With DD-r²SCANH, we obtain for Li3O4Ta in #31 (at 2.5 GPa) a computed smallest direct gap of 7.101 eV. As measured, Li3O4Ta (alloy, Fm-3m) at ambient pressure has a smallest direct gap of 4.95 eV (diffuse reflectance).
Calculations on CdNa2O4Pb in #10 with BEEF-vdW yield an electron effective mass m* of 0.28 mₑ.
Calculations on BeCd3S4 in #121 (+1% uniaxial strain along [110]) with DFT-PBEsol yield a computed band gap E_g of 1.60 eV.
With DFT-HSE06, we obtain for GePdRu3Si2Zr2 in #38 a computed band gap E_g of 0.00 eV.